First-principles data

| compound | space group | method | result | experiment |
|---|---|---|---|---|
| NaScTi2O6 | P21/m | HSE06 hybrid DFT | calculated band gap 3.91 eV | - |
| RbLaF4 | Pnma | HSE06 hybrid DFT | calculated least direct gap 9.12 eV; density 4.89 g/cm³; energy above competing phases -18 meV/atom | - |
| silver gallium telluride | I-42d | the RPA on the volume (on PBEsol's orbitals) | volume by the RPA 30.20 Å³ per atom | volume = 29.51 Å³/atom (diffraction) |
| Ba3Gd4O9 | R32 | r2SCAN meta-GGA | formation energy -3.36 eV per atom | - |
| LiV4O5 | P-1 | r2SCAN meta-GGA | volume 9.3 Å³ per atom | - |
| FeMoO4Cl | P4/nmm | DFT (PBE) | formation energy -1.59 eV per atom | - |
| Cd3MnS4 | P-43m | PBEsol+DMFT at 600 K, paramagnetic | largest instantaneous local moment along one axis by DMFT 4.81 μB; paramagnet's largest lasting local moment along one axis by DMFT 4.8 μB; gap of the paramagnet by DMFT 1.7 eV | - |
| Ag2SnTe3 | C2/m | HSE06 hybrid DFT | calculated band gap 0.00 eV | Ag2SnTe3 (phase not stated): band gap = 0.08 eV (thermal gap, transport) |
| Mg2MnPBr3 | P3m1 | r²SCAN+rVV10 | density 3.79 g/cm³; cohesive energy 3.47 eV/atom | - |
| NaTaSe2 | P-6m2 | r2SCAN meta-GGA | density 7.40 g/cm³; cohesive energy 4.61 eV/atom | - |
| V2(BO3)(CO3) | P2/c | r2SCAN meta-GGA | formation energy -2.25 eV per atom | - |
| CoMnO4 | I41md | r²SCAN+U | volume 8.9 Å³ per atom | - |
| SiH5SBr | Cm | r²SCAN+rVV10 | calculated least direct gap 4.85 eV | - |
| ZrSiS4 | I-42m | optB86b-vdW | formation energy -0.91 eV per atom | - |
| potassium nickel trichloride | Pnma | r²SCAN+U+rVV10 | density 3.11 g/cm³; energy above competing phases 32 meV/atom | - |
| LaRh | Cmcm | r2SCAN meta-GGA | shear modulus 19 GPa; Young's modulus 54 GPa | - |